{"formula": "Sr₂Au₂Ga₃", "sg": "#12", "xc": "r²SCAN", "plasma frequency [eV]": 3.78, "RMS Fermi velocity [×10⁵ m/s]": 6.45, "ρ·λ [×10⁻¹⁶ Ω m²]": 24.0, "minimum plasma energy ħω_p [eV]": 2.18, "max. plasma freq. [eV]": 4.76, "best-axis ρλ [×10⁻¹⁶ Ω m²]": 17.1}
{"formula": "half-Heusler titanium cobalt antimonide", "xc": "r²SCAN", "conduction-band density-of-states effective mass [mₑ]": 4.3, "electron effective density of states (Nc) at 300 K [cm^-3]": 2.3e+20, "E_CB2 − E_CB1 [eV]": 0.25, "valence-band hole effective mass [mₑ]": 1.2, "hole DOS mass mdh [mₑ]": 4.4, "effective valence band density of states (300 K) [cm^-3]": 2.3e+20, "experiment": "hole mass 1.9 m_e (half-Heusler C1b, single crystal, heavy holes, ARPES)"}
{"formula": "Rb₂LiIrH₆", "sg": "#164", "xc": "r²SCAN", "⟨q_Bader⟩(Rb) [e]": 0.82, "⟨q_Bader⟩(Li) [e]": 0.87, "⟨q_Bader⟩(Ir) [e]": 0.02, "⟨q_Bader⟩(H) [e]": -0.42}
{"formula": "MgPt₇Si₂", "sg": "#139", "xc": "r²SCAN", "theoretical SOC-corrected band gap [eV]": 0.00}
{"formula": "PrCo₂As₂", "sg": "#139", "xc": "r²SCAN", "real relative permittivity (n² − k²) at 633 nm": 2.0, "Im(ε) at 633 nm": 14}
{"formula": "BeBrCl", "sg": "#46", "xc": "HSE", "theoretical band gap Eg [eV]": 7.04}
{"formula": "EuYGe2O7", "sg": "C2", "xc": "r²SCAN", "conduction-band density-of-states effective mass [mₑ]": 9.7, "electron effective density of states (Nc) at 300 K [cm^-3]": 7.6e+20, "energy separation to the next conduction band of the same spin [eV]": 3.75, "separation between the spin-up and spin-down conduction band minima [eV]": 3.69, "valence-band hole effective mass [mₑ]": 7.3, "hole DOS mass mdh [mₑ]": 6.7}
{"formula": "MgAu₂Bi", "sg": "#123", "xc": "r²SCAN", "reflection dip wavelength λ_dip [nm]": 520, "R at the reflectance dip [%]": 64}